Calculated properties

With PET-OMAD-S (machine-learned potential), we obtain for α-quartz SiO2 in P3221 a mean atomic volume of 12.9 Å3/atom. In experiments on SiO2 (P3221), the volume is 12.58 Å³/atom (298 K, diffraction).